{"compound": "Ti3Cu4 intermetallic", "space_group": "I4/mmm", "method": "AM05", "magnetic moment [μ_B/atom]": 0.04}
{"compound": "LiLu2RuO6", "space_group": "C2/m", "method": "DFT (PBEsol)", "magnetic moment [μ_B/atom]": 0.30}
{"compound": "CoPd5 intermetallic", "space_group": "R32", "system": "-1% biaxial strain parallel to (0001)", "method": "r2SCAN meta-GGA", "magnetic moment [μ_B/atom]": 0.63}
{"compound": "TaMnSe5 (tantalum manganese selenide)", "space_group": "P2_1/m", "system": "uniaxially strained by -0.75% along [010]", "method": "r2SCAN+rVV10", "remark": "not the ground state", "magnetic moment [μ_B/atom]": 0.55}
{"compound": "C8H5NiS5", "space_group": "P21", "system": "at 6 GPa", "method": "rVV10", "magnetic moment [μ_B/atom]": 0.05}
{"compound": "MoCo7 intermetallic", "space_group": "P-6m2", "method": "optB86b-vdW", "magnetic moment [μ_B/atom]": 0.84}
{"compound": "Ta3NbFe4Co4Ga4", "space_group": "P-43m", "method": "r2SCAN meta-GGA", "magnetic moment [μ_B/atom]": 0.25}
{"compound": "C10H24N2NiO6", "space_group": "C2", "system": "at 2 GPa", "method": "vdW-DF-cx", "magnetic moment [μ_B/atom]": 0.05}
{"compound": "RuNi3 intermetallic", "space_group": "Pm-3m", "system": "cell parameters taken from RuPd3", "method": "LDA (VWN)", "magnetic moment [μ_B/atom]": 1.01}
{"compound": "MoPt3", "space_group": "Pm-3m", "system": "+0.75% biaxial strain in the (001) plane", "method": "r2SCAN meta-GGA", "magnetic moment [μ_B/atom]": 0.53}
{"compound": "HfTa2CrC4 (hafnium tantalum chromium carbide)", "space_group": "C2/m", "method": "WC", "magnetic moment [μ_B/atom]": 0.27}
{"compound": "Mn4Fe8NiPd intermetallic", "space_group": "C2", "method": "r2SCAN meta-GGA", "remark": "doubtful: the result may owe much to the strain of another method's geometry", "magnetic moment [μ_B/atom]": 2.56}
{"compound": "Mn2CoIn intermetallic", "space_group": "F-43m", "expt.": "saturation moment per atom = 0.475 μB (polycrystal, 5 K, SQUID)", "method": "DFT (PBEsol)", "remark": "doubtful", "magnetic moment [μ_B/atom]": 0.49}
{"compound": "Pd3Co intermetallic", "space_group": "P6_3/mmc", "system": "-0.75% biaxial strain parallel to (0001)", "expt.": "unstrained Pd3Co (phase not stated): saturation moment per atom = 0.85 μB (extrapolated to 0 K and infinite field, magnetic induction)", "method": "DFT (PBEsol)", "magnetic moment [μ_B/atom]": 0.78}
{"compound": "ferrous sulfate", "space_group": "C2/c", "system": "cell parameters taken from CuSO4", "method": "WC", "magnetic moment [μ_B/atom]": 0.67}
{"compound": "CsTmS2", "space_group": "R-3m", "method": "r2SCANh", "magnetic moment [μ_B/atom]": 0.50}
{"compound": "PuB12", "space_group": "Fm-3m", "system": "+3% uniaxial strain along [001]", "method": "PBEsol+SOC", "magnetic moment [μ_B/atom]": 0.29}
{"compound": "Mn2MoN", "space_group": "R3m", "system": "+2% biaxial strain in the (11-20) plane, other dimensions held", "method": "HISS", "remark": "doubtful: the cells may be in different spin or electronic states, so their differences needn't come from the stated change", "magnetic moment [μ_B/atom]": 1.71}
{"compound": "Na3FeO4", "space_group": "I4/mmm", "method": "DFT (PBEsol)", "remark": "not the ground state", "magnetic moment [μ_B/atom]": 0.62}
{"compound": "KFeO3", "space_group": "Pm-3m", "system": "spins parallel", "method": "r2SCAN meta-GGA", "magnetic moment [μ_B/atom]": 0.86}
{"compound": "Mn3ZnC2 (manganese zinc carbide)", "space_group": "P6_3/mmc", "system": "(11-20)-layered antiferromagnetic order", "method": "AM05", "magnetic moment [μ_B/atom]": 0.00}
{"compound": "VP2O6F2", "space_group": "P-3", "method": "r2SCAN+SOC", "magnetic moment [μ_B/atom]": 0.09}
{"compound": "Cr2Ru intermetallic", "space_group": "P-3m1", "method": "DFT (PBEsol)", "remark": "doubtful", "magnetic moment [μ_B/atom]": 0.43}
{"compound": "CrRuCo4Al2 intermetallic", "space_group": "R-3m", "method": "r2SCAN meta-GGA", "magnetic moment [μ_B/atom]": 1.00}
{"compound": "PrVOSe2", "space_group": "C2/m", "system": "-0.5% biaxial strain parallel to (001)", "method": "HSE06 hybrid DFT", "magnetic moment [μ_B/atom]": 0.80}
{"compound": "NiOBr", "space_group": "Pmmn", "method": "r2SCAN meta-GGA", "magnetic moment [μ_B/atom]": 0.33}
{"compound": "Mo4Fe intermetallic", "space_group": "I4/m", "method": "AM05+SOC", "magnetic moment [μ_B/atom]": 0.48}
{"compound": "Ag5Ni3 intermetallic", "space_group": "Amm2", "method": "DFT (PBEsol)", "magnetic moment [μ_B/atom]": 0.14}
{"compound": "Tl4MnSnF12 (thallium manganese tin fluoride)", "space_group": "R-3m", "system": "at 8 GPa", "method": "r2SCAN meta-GGA", "magnetic moment [μ_B/atom]": 0.17}
{"compound": "UNiGa5 intermetallic", "space_group": "P4/mmm", "method": "r2SCAN meta-GGA", "remark": "not the ground state; doubtful", "magnetic moment [μ_B/atom]": 0.33}
{"compound": "C10H24Cu2N4O8", "space_group": "P-1", "system": "at 2 GPa", "method": "PBEsol+U+SOC", "remark": "not the ground state", "magnetic moment [μ_B/atom]": 0.04}
{"compound": "B20-type manganese monogermanide", "system": "spin-parallel state", "expt.": "MnGe (cubic B20 (FeSi type), P213): saturation moment per atom = 1 μB (ceramic, high-field magnetisation)", "method": "DFT (PBEsol)", "magnetic moment [μ_B/atom]": 0.94}